When molybdenum mononitride [No. 139] is calculated with PET-MAD-S 1.6 (machine-learned potential), the volume is 11.6 Å³ per atom. As measured, MoN (P63mc) has a volume of 10.01 Å³/atom (diffraction).
We ran PBE0 on Al3GaP4 [No. 215] (remark: doubtful: it includes the strain energy of another functional's geometry) and found that its energy of mixing from AlP and GaP in the F-43m structure is 1.842 meV/atom.
We ran DFT-LDA on lead sulfite [No. 62] (remark: doubtful: it includes the strain energy of another functional's geometry) and found that its formation energy is -1.49 eV per atom. When it is measured, the formation enthalpy is -657 kJ/mol (298.15 K).
We ran r2SCAN meta-GGA on a hafnium-on-titanium substitution in a sheet of titanium diselenide (1 of 12 replaced) and found that its ionization potential is 5.44 eV.